First-principles data

## lanthanum monosilicide (LaSi), film, in (001) orientation,, around 12 angstroms thick, outermost lanthanum swapped out for yttrium
r2SCAN results
density of states within about 0.2 eV of the Fermi level: 0.833 states/eV per atom

## 2H-silver aluminum oxide, indium atom occupying an aluminum lattice site, substitution level 1/8
AM05 results
calculated widest gap near the Fermi level: 1.310 eV
calculated gap between filled and empty levels: 1.310 eV
observed: undoped AgAlO2 (Pna21): band gap = 2.83 eV

## intermetallic Mg₆RhAg₂ (No. 164)
BEEF-vdW results
density of states within about 0.2 eV of the Fermi level: 0.382 states/eV per atom

## intermetallic Au₅Sn₄ (101) surface (No. 87), 11.3-Å-thick slab
HSE06 results
remark: doubtful
density of states within about 0.2 eV of the Fermi level: 0.265 states/eV per atom

## ZrTi2V2N5 (I4/mmm), (110) surface, 8.5 Å film
r²SCAN+rVV10 results
surface energy: 1.51 J/m2

## hafnium zirconium tin selenide HfZr₂SnSe₈ (No. 164), niobium atom occupying a hafnium lattice site, substitution level 1/4
optB88-vdW results
remark: doubtful: it includes the strain energy of another functional's geometry
substitution energy: 2.11 eV

## Rb₅AgO₂Te (No. 123), lead atom occupying a silver lattice site, substitution level 1/4
DD-PBE0 results
calculated widest gap near the Fermi level: 2.107 eV
calculated gap between filled and empty levels: 2.107 eV
net spin moment of the cell: 1 μB
largest spin moment on one atom: 0.058 μB

## intermetallic CaZn₃Al (100) surface (No. 107), 6.2-Å-thick slab
HSE06 results
remark: doubtful: it includes the strain energy of another functional's geometry
surface energy: 0.96 J/m2

## intermetallic HfZrZn₄ (No. 216), yttrium atom occupying a hafnium lattice site, substitution level 1/4
HSE06 results
substitution energy: -0.24 eV

## calcium copper arsenide CaCuAs (No. 109), neutral arsenic antisite on the copper site, 30-atom supercell, referenced to the pure elements
PET-OMat-S (machine-learned potential) results
formation energy: 0.56 eV

## lanthanum cobalt nitride La₆Co₂N (No. 12), (110) facet, 3.7-Å-thick slab
r²SCAN+rVV10+SOC results
remark: doubtful: it includes the strain energy of another functional's geometry
surface energy: 0.83 J/m2

## intermetallic ScZr₂Co (100) surface (No. 62), 6.2-Å-thick slab
LDA results
remark: doubtful: it includes the strain energy of another functional's geometry
surface energy: 2.04 J/m2

## indium aluminum antimonide In₂AlSb₃ (No. 59)
PET-MAD-S 1.6 (machine-learned potential) results
volume: 26.7 Å³/atom

## intermetallic FePd₃Ag (No. 12)
PBEsol results
remark: doubtful: the cells may differ in a second way, such as a distortion that only some of them made, so their differences needn't come from the stated change
magnetic moment: 0.73 μB/atom

## intermetallic NbW₄ (100) surface (No. 12), 6.5-Å-thick slab
r²SCAN+SOC results
density of states within about 0.2 eV of the Fermi level: 1.023 states/eV per atom

## Ba2Ti6O13 (C2/m), Lu substituting for Ti (site 3 of 3), 1 in 12
HSE06 results
substitution energy: -0.86 eV